First-principles data

At the PET-MAD-S 1.6 (machine-learned potential) level, CaPbSn2O6 in Pmm2, #25 (at 12 GPa) shows an average volume per atom of 13 Å³/atom. According to r2SCAN, Mn3Co4Ge in Fmmm has an average volume per atom of 11 Å³/atom. According to MACE-MPA-0+D3(BJ) (machine-learned potential), ordered Sn0.8Ge0.2S0.8Se1.2 in P3m1, #156 (+2.4% strain applied along the [0001] axis) has an average volume per atom of 24 Å³/atom. According to PBEsol, HfRhPb in Pnma, #62 has an average volume per atom of 20 Å³/atom. When Sr2CuO2Cl2 (I4/mmm) is measured, the volume is 17.63 Å³/atom (diffraction). At the r2SCAN+rVV10 level, Sr2CuO2Cl2 in I4/mmm, #139 shows an average volume per atom of 17 Å³/atom. According to PBEsol, HfMo6P4 in P-6m2, #187 (at 6 GPa) has an average volume per atom of 14 Å³/atom. Experimentally, C28H24N2O4S4 (P-1) has a volume of 10.78 Å³/atom (296 K, diffraction). At the rVV10 level, C28H24N2O4S4 in P-1 (remark: doubtful: the cell isn't fully relaxed) shows an average volume per atom of 10 Å³/atom. At the MACE-MPA-0 (machine-learned potential) level, Sc3Ru2Ga in P4/mmm, #123 shows an average volume per atom of 17 Å³/atom. Experimentally, AgAlS2 (I-42d) at ambient pressure has a volume of 20.80 Å³/atom (diffraction). At the PBEsol level, chalcopyrite AgAlS2 in I-42d, #122 (at 2 GPa) shows an average volume per atom of 20 Å³/atom. According to r2SCAN+rVV10, GeGa4STe6 in P-3m1, #164 has an average volume per atom of 26 Å³/atom. As measured, Ta2SnO6 (Cc) has a volume of 12.85 Å³/atom (diffraction). According to MACE-MPA-0 (machine-learned potential), Ta2SnO6 in C2/c, #15 has an average volume per atom of 13 Å³/atom. According to r2SCAN, Ag4Au5Mn in P2/m, #10 (remark: not the ground state) has an average volume per atom of 17 Å³/atom.